CuCl9 (R-3) by DFT (PBE) -> density ρ 1.77 g/cm³, cohesive energy Ec 1.77 eV atom⁻¹
rhombohedral Be₂Ni₇Sc₂Ca (R-3m) by r2SCAN meta-GGA -> magnetic moment per atom 0.00 μ_B/atom
Li7N2Cl (Cmcm) by r2SCAN meta-GGA -> mean atomic volume 11.2 Å³ per atom
triclinic Co₇Fe₅Si₈ (P-1) by r2SCAN meta-GGA -> maximum local moment m_max 2.94 Bohr magnetons, magnetization 0.83 T, Fermi-level spin polarization magnitude 98 %, min(E_non-FM) − EFM 70 meV per magnetic atom
orthorhombic Ir₂RhMnSi₂ (Pmn2₁) by r2SCAN meta-GGA -> magnetic moment per atom 0.69 μ_B/atom
orthorhombic ReCl₄ (rhenium tetrachloride) (Cmce) by r²SCAN+rVV10 -> mean atomic volume 22.8 Å³ per atom
cubic Ca (calcium) (P4₁32) by r2SCAN meta-GGA -> magnetic moment per atom 0.00 μ_B/atom
tetragonal Bi₂Co₂Cs (I4/mmm) by r2SCAN meta-GGA -> mean atomic volume 26.9 Å³ per atom
monoclinic FeMn₂Cl₆ (P2/m) by r²SCAN+U+rVV10 -> density ρ 3.21 g/cm³, E_compound − E_competing phases 14 meV per atom
tetragonal Bi₂Mn₂Rb (I4/mmm) by r2SCAN meta-GGA -> density ρ 6.67 g/cm³, E_compound − E_competing phases 2 meV per atom, cohesive energy Ec 2.60 eV atom⁻¹, DOS at the Fermi level 0.32 per eV per atom
cubic AlAuMg (F-43m) by r2SCAN meta-GGA -> magnetic moment per atom 0.00 μ_B/atom
RaNiO3 (P63/mmc) by r2SCAN meta-GGA -> theoretical electronic band gap 1.56 eV
tetragonal AlLa₃ (I4/mmm) by DFT (PBE) -> mean atomic volume 30.6 Å³ per atom
tetragonal PdLiTe (P4/nmm) by r²SCAN+rVV10 -> magnetic moment per atom 0.00 μ_B/atom
monoclinic Zn₂P₂S₆ (zinc phosphorus trisulfide) (C2/m) by r²SCAN+D4 -> formation energy from the elements -0.53 eV atom⁻¹
orthorhombic Ir₂MnTc (Pmma) by DFT (PBEsol) -> magnetic moment per atom 0.00 μ_B/atom
rhombohedral NaClF₂ (R-3m) by HSE06 hybrid DFT -> theoretical direct band gap 4.23 eV
tetragonal Bi₂Hg₂PdLi (P4₂22) by DFT (PBE) -> theoretical electronic band gap 0.00 eV
tetragonal Ga₂LiNaTe₄ (I-4), pair: Li Na by a learned potential -> energy cost of the most favorable two-atom site exchange from a machine learning interatomic potential, in cells relaxed by that potential and not by DFT -0.10 eV, ΔE of the lowest-energy other atomic arrangement vs. the reference crystal by machine-learning force field (minimal cells, or any cell if clearly more stable than the reference, MLFF-relaxed and not DFT-relaxed) -9 meV per atom
chalcopyrite zinc silicon phosphide (I-42d) by DD-RSH-CAM with spin-orbit coupling -> theoretical electronic band gap 2.02 eV; vs experiment: band gap = 2.1 eV (chalcopyrite, earlier experiments on single crystals)
monoclinic GaRbSb₂ (Cc) by HSE06 hybrid DFT -> theoretical electronic band gap 1.53 eV
orthorhombic RuLiO₂ (Pnnm) by r2SCAN meta-GGA -> density ρ 6.70 g/cm³, E_compound − E_competing phases 93 meV per atom, cohesive energy Ec 4.81 eV atom⁻¹, DOS at the Fermi level 0.39 per eV per atom
Cs2IrO3 (Immm) by r2SCAN meta-GGA -> mean atomic volume 21.8 Å³ per atom
tetragonal PbS (lead(II) sulfide) (P4/nmm) by HSE06 hybrid DFT -> theoretical direct band gap 1.37 eV; vs experiment: PbS (rocksalt, Fm-3m): smallest direct gap = 0.41 eV (300 K)
hexagonal EuNaAs (P-62m) by r2SCAN meta-GGA -> magnetic moment per atom 2.33 μ_B/atom
hexagonal RuTaB (P-62m) by r2SCAN meta-GGA -> density ρ 13.32 g/cm³, E_compound − E_competing phases 63 meV per atom, cohesive energy Ec 7.44 eV atom⁻¹, DOS at the Fermi level 0.55 per eV per atom
chalcopyrite zinc tin arsenide by r2SCAN meta-GGA -> formation energy from the elements -0.26 eV atom⁻¹; vs experiment: formation enthalpy = -58.6 kJ/mol
orthorhombic HfK₂Se₃ (Cmc2₁) by DFT (PBE) -> density ρ 4.09 g/cm³, E_compound − E_competing phases -125 meV per atom, cohesive energy Ec 4.02 eV atom⁻¹
monoclinic FeCoF₆ (P2₁/c) by r2SCAN meta-GGA -> maximum local moment m_max 3.97 Bohr magnetons, magnetization 0.00 T, min(E_non-FM) − EFM -178 meV per magnetic atom
tetragonal TcGa₄ZnTe₈ (P-4) by r²SCAN+rVV10 -> formation energy from the elements -0.25 eV atom⁻¹
La7As2Se6 (Fm-3m) by r2SCAN meta-GGA -> formation energy from the elements -2.19 eV atom⁻¹
LaIrPtSi2 (P4/nmm) by r2SCAN meta-GGA -> shear modulus G 87 GPa, tensile modulus 221 GPa